Calculated properties

Tl6ClBr5 (C2/m, monoclinic) / DFT-r2SCAN / volume 31.3 Å^3/atom
ZnSnO3 (R32, rhombohedral) / DFT-PBE / volume 11.9 Å^3/atom
ordered In0.5Al0.5N (P3m1, trigonal), +2% biaxial strain in the (0001) plane / DFT-PBE / volume 13.7 Å^3/atom
TaCuAl10 (R-3), -1% uniaxial strain along [0001] / DFT-PBEsol / volume 15.7 Å^3/atom
RuPtNi2Ge4 (Pm, monoclinic), +2.4% biaxial strain in the (001) plane / MACE-MPA-0 (machine-learned potential) / volume 15.3 Å^3/atom
HfNbO4 (I41/amd, tetragonal), +0.75% biaxial strain in the (100) plane / DFT-PBE / volume 10.8 Å^3/atom
NaFeN (P63mc), -1% biaxial strain in the (10-10) plane / DFT-PBE / volume 12.7 Å^3/atom
Sr2TiSnO6 (Fm-3m, cubic), -2.4% uniaxial strain along [110] / DFT-PBE / volume 12.9 Å^3/atom
LiCo3Al2O8 (R3m) / PBE+U / volume 9.2 Å^3/atom
VRu2O6 (C2/c, monoclinic) / PBE+U / volume 10.8 Å^3/atom
B2 AuZn / DFT-r2SCAN / volume 15.7 Å^3/atom; vs measured: volume = 16.23 Å³/atom (diffraction)
TiMoN2 (P-6, hexagonal), +1% uniaxial strain along [11-20] / PET-OMat-S (machine-learned potential) / volume 10.6 Å^3/atom
Fe3Co4Ni2Si3 (P-3m1, trigonal), -1% biaxial strain in the (0001) plane / MACE-MPA-0 (machine-learned potential) / volume 11.0 Å^3/atom
LuAgV4O12 (P-1, triclinic), +0.5% biaxial strain in the (001) plane / DFT-PBEsol / volume 14.7 Å^3/atom
YSi2 (P6/mmm), +3% biaxial strain in the (0001) plane / rSCAN / volume 19.8 Å^3/atom; vs measured: unstrained YSi2 (P6/mmm): volume = 17.53 Å³/atom (diffraction)
HfO2 (Pbcn, orthorhombic) / PET-MAD-S 1.6 (machine-learned potential) / volume 12.2 Å^3/atom; vs measured: HfO2 (P21/c): volume = 11.53 Å³/atom (diffraction)
InLiO (C2/m, monoclinic) / rev-vdW-DF2 / volume 17.0 Å^3/atom
InPN2 (P3m1) / DFT-PBEsol / volume 14.3 Å^3/atom
Ta2Se8I (I422, tetragonal), -1.6% biaxial strain in the (001) plane / PET-OMat-S (machine-learned potential) / volume 27.6 Å^3/atom
Na3Li3CdBr8 (C2/m, monoclinic), -0.75% biaxial strain in the (100) plane / DFT-PBEsol / volume 24.4 Å^3/atom
BaHfN2 (R3m, rhombohedral), +2.4% biaxial strain in the (0001) plane / DFT (LDA) / volume 19.4 Å^3/atom
CsCl-type CuZr, -0.5% uniaxial strain along [110] / DFT (LDA) / volume 16.0 Å^3/atom
TiS (P-6m2) / AM05 / volume 14.4 Å^3/atom; vs measured: TiS (R-3m): volume = 14.86 Å³/atom (diffraction)
TiAl (Pmmm, orthorhombic), P4/mmm order / PET-OMat-S (machine-learned potential) / volume 16.2 Å^3/atom